First-principles data

With SevenNet-l3i5 (machine-learned potential), we obtain for BaAsP (P6/mmm) (1 + 1 superlattice) a volume of 27.8 Å³ per atom.
Calculations on FeSeS (P21212) (2 + 2 superlattice) with DFT-PBEsol (remark: doubtful) yield a mean electronic relative permittivity of 23.90 and a long-wavelength refractive index (mean over directions) of 4.888.
Calculations on LaCoNiGe2 (P4/nmm, tetragonal) (1 + 1 superlattice) with DFT-PBE yield a volume of 17.5 Å³ per atom.
Calculations on cubic CsCdBr3 with DFT-PBEsol yield an energy of formation of -1.37 eV per atom. Experiment gives CsCdBr3 (P63/mmc) a formation enthalpy of -743 kJ/mol, or -1.54 eV/atom (powder, 298.1 K, solution calorimetry).
Calculations on BaSrMn2O6 (P-6m2, hexagonal) (1 + 1 superlattice) with DFT-r2SCAN yield a volume of 13.1 Å³ per atom.
Calculations on PdPtGeSi (Pm, monoclinic) (1 + 1 superlattice) with PET-OMat-S (machine-learned potential) yield a bulk modulus of 143 GPa.
With WC, we obtain for Sc2GaAlO6 (R3, rhombohedral) a mean electron mass of 0.66 electron masses.
Calculations on PbSiSnGe (Pm, monoclinic) (1 + 1 superlattice) with PBE+D3(BJ) yield a density of states within about 0.4 eV of the Fermi level of 0.201 states/eV per atom.
With PBE+D3(BJ), we obtain for a sheet of Ga2TeSe (two layers, turned 180°, Te over Ga) a binding energy of the two layers of 0.297 J/m².
With PBE+D3(BJ), we obtain for a sheet of InSbTe3 (two layers, parallel, Te over a deeper Te) (remark: doubtful) a work function of 4.50 eV.
Calculations on Zn3Cd3S2Se2Te2 (Pc, monoclinic) (2 + 2 superlattice) with vdW-DF-cx yield a volume of 26.5 Å³ per atom.
Calculations on a sheet of MoSeTe (two layers, parallel, Se over a hollow) with revTPSS (remark: doubtful) yield an ionization potential of 4.16 eV.